NiAgGa2 (Amm2) by DFT-PBE => ΔEf -0.05 eV per atom
Sc2GaN3 (P-3m1) by DFT-PBE => electron effective mass 0.40 mₑ
WNbP2Br2 (P-6m2) by rev-vdW-DF2 => density 7.130 g cm⁻³, nearest-neighbor distance averaged over all atoms 2.561 angstrom, lattice parameter a 3.270 angstrom, c lattice constant 12.53 angstrom, mean distance between the niobium site and the 6 closest atoms 2.660 angstrom
tetragonal Ba2RuSnO6 (P4/mmm) by DFT-PBE (remark: doubtful) => ΔEf -1.94 eV per atom
monoclinic SiCO4 (P2_1) by B3LYP => theoretical band gap 8.88 eV
GaP, (001) biaxial strain, ε = -1% by PET-OMat-S (machine-learned potential) => cell volume per atom 20.6 A^3/atom [experimental value: unstrained GaP (F-43m): volume 20.24 Å³/atom (diffraction)]
monoclinic TiSn3S4Te4 (C2/m), under +5.4% shear between [100] and [010] by DFT-r2SCAN => mean density of states in a window of roughly ±0.4 eV centred on EF 0.348 states/eV per atom, strain energy per atom 6.111 meV per atom, shearing stress (τ) 1.287 GPa
orthorhombic ordered Zr0.5Ti0.5Si2 (F222), under +3% shear between [100] and [010] by DFT-PBEsol => nearest-neighbor distance averaged over all atoms 2.583 angstrom, minimum distance from Si to its nearest neighbors 2.567 angstrom, longest Si bond length in the first coordination shell 3.311 angstrom
tetragonal TiO2 (P4_2/nmc), same cell size and shape as ZrO2 by PBE0 => theoretical Eg (direct) 4.283 eV [experimental value: unstrained TiO2 (anatase, I41/amd): smallest direct gap 3.5 eV]
tetragonal Ga2AlSb3 (I-4m2) by WC => theoretical band gap 0.35 eV
trigonal Cd4S2SeTe (P3m1) by MACE-MPA-0 (machine-learned potential) => cell volume per atom 29.8 A^3/atom
WSSe, 2D sheet, strained -2.4% along both in-plane axes by DFT-r2SCAN (remark: doubtful) => ionization potential (IP) 5.89 eV
hexagonal CsTaS3 (P6_3mc), (0001) biaxial strain, ε = -1% by HSE06@PBE => theoretical band gap 1.28 eV
rhombohedral LaYAl2O6 (R32) by MACE-MPA-0 (machine-learned potential) (remark: without LO-TO splitting) => highest-frequency Γ mode without LO–TO splitting 731 cm^-1
gamma-InSe by r²SCAN+D3(BJ)-ATM (remark: without LO-TO splitting) => highest-frequency Γ mode without LO–TO splitting 228 cm^-1 [experimental value: highest zone-centre phonon 227 cm⁻¹ (gamma (layered), Raman)]
nitratine (NaNO3) by PET-OMAD-S (machine-learned potential) => cell volume per atom 12.5 A^3/atom [experimental value: volume 12.48 Å³/atom (293 K, diffraction)]
cubic Pb2FeH6 (Fm-3m) by LDA (VWN) => electron effective mass 0.60 mₑ
tetragonal MoGeSi (I4mm) by MACE-MPA-0 (machine-learned potential) => minimum optical phonon frequency ω_min at the Γ point (imaginary modes negative) 177.6 cm^-1
orthorhombic Al2Ga2PSb3 (Amm2) by DFT-PBEsol => lattice parameter a 4.222 angstrom, b 8.448 angstrom, c lattice constant 11.94 angstrom, density 4.600 g cm⁻³, nearest-neighbor distance averaged over all atoms 2.522 angstrom, minimum distance from P to its nearest neighbors 2.430 angstrom
orthorhombic ordered Ta0.5Nb0.5N (Pmm2), ordered Pmm2 structure with 50% unlike-atom pairs by DFT (LDA) => mean density of states in a window of roughly ±0.4 eV centred on EF 0.092 states/eV per atom, ΔE relative to the Pmm2 ordered structure (17% unlike pairs) -3.013 meV per atom
tetragonal Li3PS4 (I-42m), uniaxial strain ε = +1% along [110] by DFT-PBEsol (remark: doubtful) => hole effective mass mh* harmonically averaged over directions 1.248 mₑ
TlGaPAs (Pmm2), -1% uniaxial strain along [001] by DFT (LDA) => minimum optical phonon frequency ω_min at the Γ point (imaginary modes negative) 49.79 cm^-1
orthorhombic AuCuMg2Si2 (F222), same cell size and shape as AuCuZn2Si2 by vdW-DF => mean density of states in a window of roughly ±0.2 eV centred on EF 0.378 states/eV per atom
MnFe4Co5 (P2/m) by MEAM (force field) => cell volume per atom 11.5 A^3/atom